Calculated properties

compound & space group & system & theory & remark & result & measured \\
\hline
ordered Ga0.875Al0.125N & Cm & ε_[010] = -0.5%, uniaxial & PBE & - & volume 11.6 Å³ per atom & - \\
niobium (Nb) & - & - & LDA & - & volume 17.2 Å³ per atom & volume = 17.98 Å³/atom (diffraction) \\
intermetallic FeIrNi & Imm2 & - & WC & not the ground state; doubtful & calculated band gap 0.00 eV & - \\
ordered LiCl0.5Br0.5 & R-3m & - & SevenNet-0 (machine-learned potential) & - & shear modulus (Hill average) 15.80 GPa; Young's modulus (Hill average) 39.85 GPa; elastic constant C11 51.08 GPa; elastic constant C12 17.42 GPa; elastic constant C13 14.48 GPa; elastic constant C33 55.10 GPa & - \\
BaCd2Sb2 (barium cadmium antimonide) & P-3m1 & - & PBEsol+D3 & - & calculated band gap 0.00 eV & - \\
L10 TiGa & P4/mmm & +2.4% biaxial strain in the (001) plane & r2SCAN & - & lowest optical phonon at the zone centre (negative if imaginary) 202.5 cm⁻¹ & - \\
InGaO3 (indium gallium oxide) & P63/mmc & (0001) biaxial strain, ε∥ = +1.6%, ε⊥ = 0 & r2SCAN & - & hole mass (harmonic mean over directions) 1.575 m_e; energy relative to the unstrained cell 8.074 meV/atom; mean in-plane stress, positive in tension 6.748 GPa & - \\
cubic cesium germanium iodide & Pm-3m & - & r2SCAN & - & hole mass (harmonic mean over directions) 0.058 m_e & - \\
intermetallic HfNbNi2 & P4/mmm & - & r2SCAN & doubtful: it includes the strain energy of another functional's geometry & formation energy -0.18 eV per atom & - \\
GeO8SiZn4 & I-4 & - & PW91 & doubtful & hole mass (harmonic mean over directions) 3.140 m_e & - \\
ordered Sn0.5Ge0.25Si0.25 & P3m1 & - & GFN1-xTB (tight binding) & - & volume 28.0 Å³ per atom & - \\
Hf3Zr2N5 & R-3m & - & PBEsol & - & volume 11.5 Å³ per atom & - \\
intermetallic AuIn4 & Ccce & - & PBEsol+D3(BJ) & - & density of states within about 0.2 eV of the Fermi level 0.394 states/eV per atom & - \\
ordered Mg0.5Hg0.5Se & R3m & biaxially strained by +1.6% in the (0001) plane & vdW-DF-C09 & - & calculated smallest direct gap 0.322 eV & - \\
TiWO5 (titanium tungsten oxide) & Pm & - & r2SCAN & - & formation energy -2.65 eV per atom & - \\
intermetallic CoPtAl2 & P4/mmm & (001) biaxial strain, ε∥ = +2%, ε⊥ = 0 & optB86b-vdW & - & density of states within about 0.2 eV of the Fermi level 0.358 states/eV per atom; mean Fermi velocity 6.317 10⁵ m/s; spin polarisation near the Fermi level 21.94 %; largest spin moment on one atom 0.770 μB & - \\
nickel oxide (NiO) & P42/mmc & ε_[100] = -2%, uniaxial & PBE & - & calculated band gap 0.00 eV & unstrained NiO (Fm-3m): band gap = 3.6 eV (direct) \\
intermetallic MnWSn & P63/mmc & - & PBEsol & - & density 12.09 g/cm³; mean distance to the nearest neighbour 2.664 Å; lattice constant a 4.603 Å; lattice constant c 5.351 Å; mean distance from the W site to its 11 nearest neighbours 2.834 Å & - \\
Zn2SSe & P-4m2 & +2.4% biaxial strain in the (110) plane, other dimensions held & Stillinger-Weber (force field) & without LO-TO splitting & highest zone-center phonon 422 cm⁻¹ & - \\
MgMnSe2 (magnesium manganese selenide) & P-4m2 & external pressure of 1.5 GPa & SevenNet-l3i5 (machine-learned potential) & - & highest zone-centre vibration of the computed cell 263.3 cm⁻¹ & - \\
intermetallic CuZr & Cm & +2.4% axial strain along [100] at fixed cross-section & PBEsol & - & density of states within about 0.2 eV of the Fermi level 1.031 states/eV per atom; energy relative to the unstrained cell 4.688 meV/atom; uniaxial stress, positive in tension 3.533 GPa & - \\
TiAlO3 (titanium aluminum oxide) & R3c & - & SevenNet-l3i5 (machine-learned potential) & without LO-TO splitting & highest zone-center phonon 643 cm⁻¹ & - \\
BN6Sc4Y & P3m1 & - & PET-MAD-S 1.6 (machine-learned potential) & - & lowest optical phonon at the zone centre (negative if imaginary) -352.8 cm⁻¹ & - \\
SnHf2SiO8 & Immm & - & MACE-MPA-0 (machine-learned potential) & - & bulk modulus 197 GPa & - \\